SnGeS3 in P2_1/c
functional: r²SCAN+rVV10
volume: 24.4 Å³/atom
expt.: volume 24.47 Å³/atom (diffraction)

silver copper aluminum sulfide (AgCuAl2S4) in I-42m
functional: sX-LDA
calculated band gap: 2.43 eV